Calculated properties

Calculations on YAlH6 (R-3m) with HSE06 yield a theoretical E_g^dir of 3.77 eV and a theoretical band gap in the presence of spin-orbit coupling of 3.07 eV. With r2SCAN+rVV10, we obtain for C8H14N4O6P2 (P-1) a theoretical E_g^dir of 3.27 eV. Calculations on Cd(C2H6OS)2(SCN)2 (P-1) with HSE06 yield a theoretical E_g^dir of 5.21 eV and a theoretical band gap in the presence of spin-orbit coupling of 5.21 eV. With GW (G0W0 from r2SCAN), we obtain for SrZn2As2 (P-3m1) a theoretical E_g^dir of 1.25 eV, a renormalisation factor Z at the valence-band maximum of 0.77, a quasiparticle renormalization factor Z at the CBM of 0.79, a theoretical band gap in the presence of spin-orbit coupling of 1.16 eV and a theoretical direct band gap with SOC of 1.16 eV. Calculations on Mg(BH4)2 (F222) with HSE06 yield a theoretical E_g^dir of 7.73 eV and a theoretical band gap in the presence of spin-orbit coupling of 7.73 eV. Calculations on Na5CoO4 (Pbca) with HSE06 yield a theoretical E_g^dir of 3.09 eV. When SiO2 (P42/mnm) is measured, the optical gap is 8.75 eV (single crystal, 290 K, optical absorption threshold). With r²SCAN, we obtain for SiO2 (Cmcm) a theoretical E_g^dir of 6.18 eV. With HSE06, we obtain for SrMgZn2O4 (I-42m) a theoretical E_g^dir of 3.40 eV and a theoretical band gap in the presence of spin-orbit coupling of 3.08 eV. Calculations on zinc titanium nitride (ZnTiN2) (P3m1) with HSE06 yield a theoretical E_g^dir of 2.49 eV and a theoretical band gap in the presence of spin-orbit coupling of 2.14 eV. Calculations on CsLaTeBr2 (Cmcm) with HSE06 yield a theoretical E_g^dir of 1.83 eV, a theoretical band gap in the presence of spin-orbit coupling of 1.53 eV and a theoretical direct band gap with SOC of 1.53 eV. With HSE06, we obtain for LiCuMnO4 (Imma) a theoretical E_g^dir of 2.24 eV. Calculations on CaMn2F10 (C2) with HSE06 yield a theoretical E_g^dir of 4.05 eV.